First-principles data

Q: What does GGA-PBE give for Ni6MoSi6 in P6/mmm (+2.4% biaxial strain in the (0001) plane)?
A: The volume is 12.4 Å^3/atom.

Task: estimate the GGA-PBEsol result for rhombohedral SnNi2Sc2Se in R3m, No. 160.
Answer: volume 17.5 Å^3/atom

In experiments on unstrained NaBr (Fm-3m), the volume is 26.64 Å³/atom (diffraction).
Q: What does PET-OMat-S (machine-learned potential) give for rock-salt NaBr in Fm-3m (+1.5% biaxial strain in the (001) plane)?
A: The volume is 28.1 Å^3/atom.

Task: estimate the GGA-PBE result for orthorhombic MoPAs in Cmc2_1, No. 36 (+3.6% uniaxial strain along [100]).
Answer: volume 16.3 Å^3/atom

Measurements on Cu2Se (F-43m) find a volume of 16.60 Å³/atom (diffraction).
Q: What does PET-OMAD-S (machine-learned potential) give for cubic Cu2Se in Pn-3m, No. 224?
A: The volume is 22.6 Å^3/atom.

Task: estimate the GGA-PBEsol result for tetragonal Sn2RbPCl6 in P4/mmm, No. 123 (-2.4% biaxial strain in the (100) plane).
Answer: volume 29.0 Å^3/atom

Q: What does PET-OMAD-S (machine-learned potential) give for PbTi2SiO8 in P3m1 (at 4 GPa)?
A: The volume is 23.3 Å^3/atom.

Experimentally, MgGeO3 (C2/c) at ambient pressure has a volume of 10.88 Å³/atom (293 K, diffraction).
Q: What does rigid-ion Morse (force field) give for rhombohedral MgGeO3 in R32, No. 155 (at 8 GPa)?
A: The volume is 9.4 Å^3/atom.

Q: What does PET-OMAD-S (machine-learned potential) give for rhombohedral SiMoN2 in R-3m, No. 166?
A: The volume is 8.8 Å^3/atom.

Task: estimate the MACE-MPA-0 (machine-learned potential) result for rhombohedral HfSi6C7 in R3m, No. 160.
Answer: volume 11.4 Å^3/atom

Task: estimate the PET-OMat-S (machine-learned potential) result for Li2FeO3 in Cmc21.
Answer: volume 11.1 Å^3/atom

Task: estimate the MACE-MPA-0 (machine-learned potential) result for Ba2TiSnO6 in P4/mmm (+2% biaxial strain in the (110) plane).
Answer: volume 14.2 Å^3/atom

Task: estimate the MACE-MPA-0 (machine-learned potential) result for orthorhombic SnTiS4 in Cmmm, No. 65.
Answer: volume 21.5 Å^3/atom

Task: estimate the PET-MAD-S 1.6 (machine-learned potential) result for ψ-In2Au3 (+2.4% biaxial strain in the (0001) plane).
Answer: volume 21.9 Å^3/atom

Q: What does PET-MAD-S 1.6 (machine-learned potential) give for orthorhombic MoSeTe in Pmn2_1, No. 31?
A: The volume is 21.7 Å^3/atom.

Measurements on NiGe (Pnma) at ambient pressure find a volume of 13.40 Å³/atom (diffraction).
Q: What does PET-OMAD-S (machine-learned potential) give for MnP-type NiGe (at 9 GPa)?
A: The volume is 12.4 Å^3/atom.

Task: estimate the LDA result for Bi4NO4Br in C2/m.
Answer: volume 17.7 Å^3/atom

Task: estimate the GGA-PBE result for orthorhombic MnZr2GeSi3 in Cmcm, No. 63.
Answer: volume 16.5 Å^3/atom

Q: What does GFN1-xTB (tight binding) give for trigonal SnSi2Ge3 in P3m1, No. 156 (+1% uniaxial strain along [0001])?
A: The volume is 24.7 Å^3/atom.

Task: estimate the Stillinger-Weber (force field) result for Zn2SeTe in P-4m2.
Answer: volume 25.6 Å^3/atom

Experiment gives InNi2 (P63/mmc) at ambient pressure a volume of 12.97 Å³/atom (diffraction).
Task: estimate the r²SCAN result for B82 InNi2 (at 8 GPa).
Answer: volume 13.0 Å^3/atom

Q: What does PET-MAD-S 1.6 (machine-learned potential) give for monoclinic ordered Ge0.25Si0.75O2 in C2/m, No. 12 (+2% uniaxial strain along [001])?
A: The volume is 8.2 Å^3/atom.

Q: What does GGA-PBEsol give for monoclinic GeSi5C5Sn in Cm, No. 8?
A: The volume is 12.6 Å^3/atom.

In experiments on unstrained MgTe (P63mc), the volume is 32.42 Å³/atom (diffraction).
Q: What does PBE+D3(BJ) give for cubic MgTe in Fm-3m, No. 225 (-1% uniaxial strain along [111])?
A: The volume is 25.2 Å^3/atom.